DFT (PBE) gives tetragonal CaZn2Ga2 (P4/nmm, #129) a V/N of 19.5 Å³ per atom.
PBE+D3(BJ) gives W4SSe7 (P3m1) a V/N of 19.5 Å³ per atom.
DFT (PBE) predicts that tetragonal TaNbS5 (I4mm, #107) has a V/N of 34.4 Å³ per atom.
DFT (PBEsol) predicts that ScBiO4 (I-4) has a V/N of 26.7 Å³ per atom.
PET-OMAD-S (machine-learned potential) gives orthorhombic Cs2HgGeCl6 (Amm2, #38) (+1.5% uniaxial deformation along [001]) a V/N of 29.4 Å³ per atom.
EAM (force field) predicts that orthorhombic Fe2Co3PtNi2 (Pmmm, #47) has a V/N of 11.4 Å³ per atom.
PET-MAD-S 1.6 (machine-learned potential) gives monoclinic GeSi5C5Sn (Pm, #6) a V/N of 12.5 Å³ per atom.
PBE+D3(BJ) gives trigonal W3ZrS4Te4 (P3m1, #156) a V/N of 21.2 Å³ per atom.
PET-OMat-S (machine-learned potential) gives InBAsSb (Pmm2) a V/N of 23.3 Å³ per atom.
PET-MAD-S 1.6+D3(BJ) (machine-learned potential) predicts that As4SSe3I4 (Pm) has a V/N of 28.7 Å³ per atom.
DFT (PBEsol) predicts that HfZrGe2O8 (I-4) (+2.25% biaxial strain in the (100) plane) has a V/N of 10.6 Å³ per atom.
PET-OMAD-S+D3(BJ) (machine-learned potential) gives hexagonal InGaSSe (P-6m2, #187) (ε_biax = -0.75% in the (0001) plane) a V/N of 23.4 Å³ per atom.
MACE-MPA-0 (machine-learned potential) predicts that willemite-II Si3N4 (+1.2% uniaxial deformation along [111]) has a V/N of 9.8 Å³ per atom. Experiment gives unstrained Si3N4 (P63/m) a volume of 10.39 Å³/atom (200 K, diffraction).
DFT (PBE) gives fcc Mo a V/N of 16.1 Å³ per atom. Experimentally, Mo (Im-3m) has a volume of 15.57 Å³/atom (diffraction).
revPBE gives ZrHfSe4 (P-4m2) a V/N of 24.5 Å³ per atom.
AM05 predicts that tetragonal Ag2PdSnO4 (I-4m2, #119) has a V/N of 12.8 Å³ per atom.
DFT (PBE) gives tetragonal TaSbO5 (I4mm, #107) (at 5 GPa) a V/N of 18.2 Å³ per atom.
DFT (PBEsol) gives trigonal CrWCN (P3m1, #156) a V/N of 9.2 Å³ per atom.
DFT-LDA gives monoclinic SnSi2GeO8 (C2, #5) a V/N of 14.1 Å³ per atom.
DFT (PBEsol) predicts that monoclinic Ga5AlP6 (Cm, #8) (ε_biax = +1% in the (001) plane) has a V/N of 20.5 Å³ per atom.
r2SCAN meta-GGA gives CaCuP (P63/mmc) (-1% biaxial strain in the (0001) plane) a V/N of 18.1 Å³ per atom.
SevenNet-0 (machine-learned potential) gives trigonal MnFe2Ni9 (P-3m1, #164) (ε_biax = -0.75% in the (0001) plane) a V/N of 11.0 Å³ per atom.
DFT (PBE) predicts that RbBiO2 (C2/c) has a V/N of 22.9 Å³ per atom.
Stillinger-Weber (force field) gives Cd6TeS3Se2 (Cm) (-1% biaxial strain in the (001) plane) a V/N of 26.8 Å³ per atom.